Formula; Space group; System; Method; Remark; Result; expt.
LuGaAlN3; Imm2; -; RPBE; -; calculated band-gap energy 1.28 eV; -
rutile germanium dioxide; -; -; GW (G₀W₀@PBE); -; calculated minimum direct energy gap 4.051 eV; band gap 4.68 eV (rutile)
In2Ga3As5; R3m; -; PET-OMat-S+D3(BJ) (machine-learned potential); -; atomic volume 25.2 Å³ per atom; -
Pb2MgF6; P-3m1, #164; -; HSE06@PBE; -; calculated minimum direct energy gap 6.150 eV; -
CaLaSn6; P4/mmm, #123; -1% biaxial strain in the (110) plane; DFT-PBEsol; -; "lattice parameter along the a axis 4.708 angstrom; cell length c 9.300 angstrom; calculated density 7.180 g/cc; mean NN distance 3.283 angstrom; shortest Ca–neighbor distance in the first coordination shell 3.277 angstrom; distance from Ca to its farthest first-shell neighbor 3.357 angstrom"; -
Mg2MoN2Cl; P-6m2, #187; -; DFT (LDA); -; calculated band-gap energy 0.00 eV; -
Al2B4N5P; P3m1, #156; -; DFT (LDA); doubtful: it includes the strain energy of another functional's geometry; formation energy -0.61 eV atom⁻¹; -
MoSeTe; Imm2, #44; Imm2 order with 55% unlike pairs; BLYP; doubtful: it includes the strain energy of another functional's geometry; formation energy -0.36 eV atom⁻¹; -
alpha-lithium oxide; -; +3.6% biaxial strain in the (110) plane, other dimensions held; PBE+D3; -; lowest zone-centre optic mode frequency (negative when imaginary) 370.6 cm⁻¹; -
CaIn2Te4; I-4; -; WC; -; atomic volume 34.5 Å³ per atom; -
delta-MoN; P63mc; +2% biaxial strain in the (0001) plane, other dimensions held; PBE+rVV10L; -; calculated band-gap energy 0.00 eV; unstrained MoN (P63mc): band gap 0 eV (a metal, no gap)
cubic scandium nitride; -; -; DFT-PBEsol; -; atomic volume 11.2 Å³ per atom; volume 11.46 Å³/atom (diffraction)
cobalt ferrite; Fd-3m, #227; +1.5% biaxial strain in the (001) plane; rigid-ion Morse (force field); -; "energy difference ΔE with respect to the unstrained lattice 2.955 meV atom⁻¹; avg. in-plane stress (+ = tension) 3.003 GPa"; -
MgAlSe2I; P2/m, #10; +5.4% shear strain between [001] and [010]; DFT-PBEsol; without LO-TO splitting; highest Γ-point phonon frequency 398 cm⁻¹; -
Zn3In2Si3N8; Pm, #6; -1% uniaxial strain along [100]; DFT-PBEsol; -; atomic volume 11.5 Å³ per atom; -
ordered Hf0.25Zr0.75O2; Cmmm, #65; at 6 GPa; DFT-PBEsol; -; electron effective mass 0.76 m_e; -